Calculated properties

We ran DFT-LDA on InRh2Pu2 (100) (P4/mbm, No. 127) (7.4 Å film) and found that its electron work function is 3.37 eV. We ran DFT (PBEsol) on Mg at the Ge position (site 1 of 2) in Fe2P-type Pt2Ge (16.7% Mg) (remark: doubtful) and found that its cell parameter a is 6.733 angstrom and its lattice parameter c is 3.506 angstrom. When Mo4BSi (101) (P4/mcc, No. 124) (3.7 Å film) is calculated with HSE06 hybrid DFT, the computed E_g is 0.00 eV. We ran r²SCAN+D3(BJ) on a neutral S vacancy defect (next to 1 Cd and 3 Zn) in Zn5Cd3S2Te6 (Cm, No. 8) (32-atom cell) and found that its computed largest gap near E_F is 1.107 eV and its computed highest occupied to lowest unoccupied eigenvalue gap is 1.107 eV. We ran r2SCAN meta-GGA on Cu at the Ti position in RhTi2 (I4/mmm, No. 139) (1 in 18) and found that its ΔE_sub is 1.55 eV. We ran r²SCAN+D3(BJ)+SOC on SnGe3C2 (11-20) (P3m1, No. 156) (7.2 Å film) and found that its computed E_g is 0.00 eV. When Cu6Au5Pt (Immm, No. 71) is calculated with r2SCAN meta-GGA, the average volume per atom is 14.3 Å³ per atom. When Ni2PtMo (I-4m2, No. 119) is calculated with SevenNet-0 (machine-learned potential) (remark: doubtful: it relaxed to a cell whose proportions differ from the given one's by over 8%), the lowest optical phonon frequency at Γ (imaginary shown as negative) is 123.1 cm⁻¹. We ran BEEF-vdW on NiMn2Cr (Fm-3m, No. 225) (remark: doubtful) and found that its density of electronic states g(E) within roughly 0.4 eV on either side of the Fermi level is 1.088 states/eV per atom, its spin polarisation in the vicinity of the Fermi level is -36.83 % and its highest spin moment of any atom is 2.547 μ_B. We ran DFT (PBEsol) on a neutral Ni vacancy (site 1 of 2) in NbNi2 (P63/mmc) (36-atom cell) and found that its density of electronic states g(E) within roughly 0.4 eV on either side of the Fermi level is 1.306 states/eV per atom. When Nb2Zr2CN3 (R3m, No. 160) is calculated with r²SCAN+D3(BJ)-ATM, the E_f is -1.44 eV/atom. When a (001) film of InPdMg3 (about 9 Å thick (on the ordered crystal's own axes), with Tl for the outermost In) is calculated with DFT (PBEsol) (remark: doubtful), the density of electronic states g(E) within roughly 0.2 eV on either side of the Fermi level is 0.539 states/eV per atom. When Sn at the Mg position in chalcopyrite magnesium silicon arsenide (1 in 10) is calculated with PBE0-1/3 (remark: doubtful: the run may have ended in a false, metastable or unconverged electronic or spin state), the computed largest gap near E_F is 1.171 eV and the computed highest occupied to lowest unoccupied eigenvalue gap is 0.000 eV. As measured, undoped MgSiAs2 (I-42d) has a band gap of 1.83 eV. We ran HSE06 hybrid DFT on a neutral Se vacancy defect in a sheet of PtSe2Br2 (20-atom cell) (remark: doubtful) and found that its VBM depth below vacuum is 6.58 eV. When a sheet of MoSSe (R3m, No. 160) (2 layers) is calculated with DFT-LDA, the directional harmonic mean hole mass ⟨1/m_h*⟩⁻¹ is 1.169 m_e. When gamma-manganese dioxide (001) (C2/m, No. 12) (19.6 Å film) is calculated with r²SCAN+rVV10 (remark: not the ground state), the electron affinity (EA) is 7.04 eV. Experimentally, MnO2 (β, P42/mnm) has an electron affinity of 5.29 eV (pyrolytic, n-type, high vacuum after heat treatment).